Calculations on a (010)-oriented surface of RuRhPtAl3 (space group No. 38) (4.2 Å thick layer) with DFT-PBEsol yield a calculated band gap Eg of 0.00 eV.

Calculations on a (101)-oriented surface of Sr4Ca3 (space group No. 139) (9.1 Å thick layer) with DFT-HSE06 yield a calculated band gap Eg of 0.00 eV.

Calculations on the (11-20) surface of In3Al2PSb4 (space group R3m) (4.4 Å film) with DFT-r2SCAN yield a calculated band gap Eg of 1.69 eV.

With DFT-r2SCAN, we obtain for a (110)-oriented surface of ScCuSnS3 (space group No. 36) (7.2 Å thick layer) a calculated band gap Eg of 1.45 eV.

As measured, bulk RhSn2 (C16, I4/mcm) has a band gap of 0 eV (a metal, no gap). With DFT-HSE06, we obtain for a (111)-oriented surface of RhSn2 (space group No. 225) (10.9 Å thick layer) a calculated band gap Eg of 0.00 eV.

With DFT-HSE06, we obtain for a (100)-oriented surface of Ti2RhSi2 (space group No. 127) (9.1 Å thick layer) a calculated band gap Eg of 0.00 eV.

Calculations on a (110)-oriented surface of Nb5Mn4Ru (space group No. 123) (6.5 Å thick layer) with DFT-HSE06 yield a calculated band gap Eg of 0.00 eV.

With HISS, we obtain for a (0001)-oriented surface of Cs2ThI6 (space group No. 164) (13.7 Å thick layer) a calculated band gap Eg of 4.48 eV.

With r2SCAN+D3(BJ)-ATM, we obtain for a (10-10)-oriented surface of TaWN (space group No. 157) (13.5 Å thick layer) a calculated band gap Eg of 0.00 eV.

With HISS+SOC, we obtain for Ta2TiNb3W8Cr2 (space group No. 6) a calculated band gap Eg of 0.00 eV.

With HSE03, we obtain for a (010)-oriented surface of Ga2Al3As5 (space group No. 8) (8.0 Å thick layer) a calculated band gap Eg of 1.59 eV.

With DFT-HSE06, we obtain for Ag4Ta3NbO12 (space group No. 229) a calculated band gap Eg of 3.27 eV.

Calculations on Sc4AuSe3 (space group P2/c) with optB88-vdW yield a calculated band gap Eg of 0.00 eV.

Calculations on Ag2TeS2Se (space group No. 36) with HISS yield a calculated band gap Eg of 2.38 eV.

With DFT-HSE06, we obtain for YGaSe2 (space group No. 160) a calculated band gap Eg of 0.28 eV.

With r2SCAN+D3(BJ)-ATM, we obtain for a (001)-oriented surface of barium bismuth oxyborate (space group No. 12) (12.8 Å thick layer) a calculated band gap Eg of 4.03 eV.

Calculations on AgAsSe (space group Pnma) with mBJ yield a calculated band gap Eg of 0.00 eV.

With DFT-r2SCAN, we obtain for a (010) film of Tl2Se5 (ca. 12 Å thick) a calculated band gap Eg of 0.40 eV.

With HSE03, we obtain for Hf3Se2 (space group No. 139) a calculated band gap Eg of 0.00 eV.

With DFT-HSE06, we obtain for a (100)-oriented surface of PdAu2In (space group No. 119) (10.3 Å thick layer) a calculated band gap Eg of 0.00 eV.

As measured, bulk Bi2Se3 (tetradymite, R-3m) has a band gap of 0.27 eV (298 K). Calculations on a (0001)-oriented surface of bismuth selenide (space group No. 167) (6.5 Å thick layer) with HSEsol yield a calculated band gap Eg of 1.45 eV.

Calculations on Nb3TaCo4Si4 (space group No. 25) with DFT-PBEsol yield a calculated band gap Eg of 0.00 eV.

Calculations on the (010) surface of Cd3S2Te (space group Imm2) (6.4 Å film) with DFT (LDA) yield a calculated band gap Eg of 1.06 eV.

With DFT-HSE06, we obtain for AlInB4N2Sb4 (space group No. 8) a calculated band gap Eg of 0.00 eV.

Calculations on a (110)-oriented surface of Hf3RuZn2 (space group No. 123) (6.9 Å thick layer) with r2SCAN+SOC yield a calculated band gap Eg of 0.00 eV.

Calculations on a (100) film of BaAu4As2 (thickness: approx. 12 Å, indexing: ordered cell, substitution: Cu for outermost Au) with DFT-PBEsol yield a calculated band gap Eg of 0.00 eV.

With DFT-HSE06, we obtain for a (010)-oriented surface of Rb2SrSn2Se4 (space group No. 12) (6.3 Å thick layer) a calculated band gap Eg of 2.25 eV.

With DFT-HSE06, we obtain for ScIn2GaN4 (space group No. 12) a calculated band gap Eg of 1.97 eV.

With DFT-PBEsol, we obtain for a (101)-oriented surface of AgAl8 (space group No. 139) (10.9 Å thick layer) a calculated band gap Eg of 0.00 eV.

In experiments on Bi2Se2Te (alloy, R-3m), the band gap is 0.25 eV (ARPES at 10-80 K). With DFT (LDA), we obtain for Bi2Se2Te (space group No. 71) a calculated band gap Eg of 0.32 eV.

Calculations on a (10-10)-oriented surface of MgPb3S2Se2 (space group No. 166) (4.7 Å thick layer) with DFT-HSE06 yield a calculated band gap Eg of 2.27 eV.

With r2SCAN+SOC, we obtain for a (100)-oriented surface of Ca2Ag (space group No. 139) (9.2 Å thick layer) a calculated band gap Eg of 0.00 eV.